When Hf2O3 (C2/m) is calculated with PET-OMAD-S (machine-learned potential), the cell volume per atom is 12.5 Å³ per atom.

When Au4Mg3 (Immm) (in the unit cell of Au4Ag3) is calculated with r²SCAN, the DOS within ~0.2 eV of EF is 0.261 states/eV per atom.

In experiments on unstrained MnAlGe (Cu2Sb type, P4/nmm), the saturation moment per atom is 0.567 μB (spontaneous moment). When Cu2Sb-type MnAlGe (P4/nmm) (+1% uniaxial strain along [100], other dimensions held) is calculated with HSE06, the magnetic moment per atom is 1.20 μB per atom.

We ran SevenNet-l3i5 (machine-learned potential) on Y4Zn3In (R-3m) (-2% biaxial strain in the (11-20) plane) and found that its cell volume per atom is 23.5 Å³ per atom.

When ClCu3I2 (Imm2) is calculated with PET-MAD-S 1.6 (machine-learned potential) (remark: without LO-TO splitting), the ω_max(Γ) is 223 1/cm.

When Mn3Ni6PdPt2 (Pmm2) is calculated with HSE06 (remark: doubtful: it includes the strain energy of another functional's geometry), the formation energy from the elements is -0.38 eV/atom.

Experimentally, Kr (Fm-3m) at ambient pressure has a band gap of 11.59 eV. When Kr (R-3m) (at a pressure of 8 GPa) is calculated with LDA, the calculated smallest valence-to-conduction band gap at the same k-point is 7.215 eV.

We ran CHGNet 0.3.0 (machine-learned potential) on La2CrAlO6 (P4/mmm) (remark: not the ground state) and found that its bulk modulus B0 is 171 GPa.